compound & symmetry & case & lab value & method & remark & result \\
\hline
L12 Pt3Zn & - & (111)-oriented surface, 6.7 Å film & - & DFT (PBE) & doubtful: it includes the strain energy of another functional's geometry & specific surface energy 1.3 J m-2 \\
m-HfO2 & - & (010)-oriented surface, 10.3 Å film & - & optB88-vdW & doubtful: it includes the strain energy of another functional's geometry & specific surface energy 2.9 J m-2 \\
HfSiO4 & I41/amd & (110) surface, 9.4 Å film & - & DFT-LDA & doubtful: it includes the strain energy of another functional's geometry & specific surface energy 1.7 J m-2 \\
C2 Hf1 Si1 & P3m1 & neutral vacant Si site (site 1 of 3), 36-atom cell & - & DFT (PBEsol) & doubtful: the moment doesn't fit the electron count, so bands are partly filled on this k-mesh & calculated HOMO-LUMO energy gap ΔE_HL 0.000 eV \\
Ba1 O6 Te2 & Cmcm & - & - & PBEsol+D3 & - & calculated band-gap energy 2.0 eV \\
Mg1 O1 & Pm-3n & - & Mg1 O1 (Fm-3m): band gap = 7.83 eV & HSEsol & - & calculated band-gap energy 4.3 eV \\
As5 Ga3 In3 P1 & P3m1 & neutral vacant In site (site 3 of 3), 36-atom cell & - & DFT (PBE) & - & mean radial shift ⟨Δr⟩ of the defect's first neighbours (negative if inward) -0.395 Å; maximum host-atom displacement Δr_max 0.450 Å \\
ThSc3 & Pm-3m & - & - & DFT-LDA & - & mean atomic volume 24 Å3/atom \\
Al1 C1 Hf1 Nb1 & P-3m1 & substitutional Sc impurity at the Hf site, 1 in 8 & - & PET-OMat-S (machine-learned potential) & - & ΔE_sub 0.4 eV \\
Co1 F2 & P42/mnm & under -1.6% of biaxial strain in the (001) plane & unstrained Co1 F2 (P42/mnm): ordered moment = 2.57 μB (for Co, at a low temperature) & r2SCAN meta-GGA & - & maximum local spin moment 2.590 Bohr magnetons \\
2H-GaCuO2 & P63/mmc & (10-10) surface, 5.2 Å film & - & DFT (PBE) & - & electron affinity χ 4.4 eV \\
Al2 Cu1 Ni1 & P4/mmm & - & - & DFT (PBEsol) & doubtful: it includes the strain energy of another functional's geometry & formation energy -0.5 eV atom⁻¹ \\
trigonal Ti2C & R-3m & (11-20)-oriented surface, 6.2 Å film & - & DFT (PBE) & - & near-Fermi-level density of states (DOS, window half-width ≈ 0.2 eV) 1.146 states/eV per atom \\
La3AgSiS7 & P63 & - & a = 10.39 Å (hexagonal) & r2SCAN meta-GGA & - & lattice parameter along the a axis 10.49 Å; c-axis lattice parameter 5.816 Å; ρ_calc 4.660 g/cm^3; mean nearest-neighbour distance 2.429 Å; mean interatomic distance between silicon and its 4 nearest neighbouring atoms 2.129 Å \\
Ag1 Pt2 Zn1 & P4/mmm & - & - & DFT (PBE) & - & mean atomic volume 16 Å3/atom \\
Bi1 Sb1 Se1 Te2 & C2/m & isolated sheet, 1 layer & - & HSE06@PBE & - & VBM depth below vacuum 5.3 eV \\